In experiments on La3SbO3 (C2/m), the volume is 22.02 Å³/atom (293 K, diffraction). According to r²SCANh, La3SbO3 in #12 has an average volume per atom of 22.1 Å³ per atom.
At the r²SCAN+rVV10 level, CoSc7Cl12 in #148 shows a magnetic moment per atom of 0.00 Bohr magnetons per atom.
At the r²SCAN+rVV10 level, the (001) surface of Ni5Cu2Sb in I4/mmm (no spin) shows a surface energy of 2.17 J m-2.
At the DFT-HSE06 level, beta-AgVO3 in #8 shows a calculated minimum direct band gap of 2.78 eV.
According to r²SCAN+rVV10, GaV3O8 in #8 has an average volume per atom of 11.2 Å³ per atom.
At the DFT-r2SCAN level, NbIr2 in #141 shows a magnetic moment per atom of 0.00 Bohr magnetons per atom.
According to r²SCAN+DMFT on the frontier bands at 600 K, paramagnetic, CaNiSi2O6 in C2/c (bands: r2scan, kelvin: 600) has a band gap in the paramagnetic state (frontier-band DMFT) of 6.5 eV and a screened local moment along a single axis in paramagnetic frontier-band DMFT of 2 μB.
According to DFT-HSE06, orthorhombic Sr2ScGaO5 has a ΔH_f of -2.91 eV per atom.
According to r²SCAN+U, Zn3In2Te6 in #5 has a Debye average elastic wave velocity (v_m) of 2.04 km s⁻¹, a maximum sound velocity over all directions of 3.52 km s⁻¹, a slowest speed of sound in any crystal direction of 1.47 km s⁻¹, a longitudinal acoustic impedance of the polycrystalline aggregate of 18.2 MRayl and a Cahill minimum thermal conductivity κ_min at 300 K of 0.37 W m⁻¹ K⁻¹.
At the r²SCAN+rVV10 level, NaInCl4 in #13 shows an average volume per atom of 24.7 Å³ per atom.
In the lab, CaSeO4 (phase not stated) shows a formation enthalpy of -1112.1 kJ/mol (powder, 298 K, solution calorimetry). At the r²SCAN+rVV10 level, monazite-type CaSeO4 shows a ΔH_f of -1.86 eV per atom.
At the r²SCAN+U level, CuCrTeO6 in #102 shows an average volume per atom of 10.3 Å³ per atom.
At the r²SCAN+rVV10 level, Hg8Bi in #139 shows an average volume per atom of 25.3 Å³ per atom.
According to DFT-r2SCAN, Ti3InH in #221 has a density of 5.92 g/cm3, a formation energy with respect to competing phases of -16 meV/atom, a cohesion energy of 4.09 eV per atom and a DOS at the Fermi level of 0.86 per eV per atom.
At the DFT-r2SCAN level, Zr8N5 in #115 shows a ΔH_f of -1.52 eV per atom.
According to DFT-r2SCAN, CeNi4Zn8 in #139 has an elastic shear modulus of 40 GPa and a modulus of elasticity in tension of 108 GPa.
In experiments on Sr2ZnWO6 (Fm-3m), the volume is 12.59 Å³/atom (diffraction). At the DFT-r2SCAN level, tetragonal double perovskite Sr2ZnWO6 shows an average volume per atom of 12.5 Å³ per atom.
At the DFT-r2SCAN level, BeCdSn2As4 in I-4 shows a magnetic moment per atom of 0.00 Bohr magnetons per atom.
According to DFT-r2SCAN, Zn2Ti3O8 in P4332 has a r2SCAN-BTE phonon thermal conductivity at 300 K, maximised over all directions of 8.20 W m⁻¹ K⁻¹.
At the DFT-r2SCAN level, PrCrB4 in #55 (remark: 4f moments left out) shows a site magnetic moment (max.) of 1.88 μB, a volume magnetization μ_0M of 0.00 T, a magnitude of the spin polarisation P at the Fermi energy of 0.00 % and a lowest energy among non-FM spin configurations, referenced to FM of -272 meV per magnetic atom.
At the DFT-r2SCAN level, La2Ir2Ge in #15 shows a density of 11.05 g/cm3, a formation energy with respect to competing phases of 21 meV/atom, a cohesion energy of 6.06 eV per atom and a DOS at the Fermi level of 0.57 per eV per atom.
According to r²SCAN+rVV10, a (211) slab of Cd5TeS4 in #82 has a surface energy of 0.67 J m-2.
At the DFT-r2SCAN level, GdAlO3 perovskite in #62 shows a phonon mean free path at 50% cumulative lattice thermal conductivity at 300 K (BTE, r2SCAN) of 81.4 nm and a four-phonon scattering rate of heat-carrying phonons normalized to their total rate at 300 K (Boltzmann equation, r2SCAN functional) of 4.6 %.
According to DFT-HSE06, BaRh2Si9 in #15 has an average volume per atom of 17.1 Å³ per atom.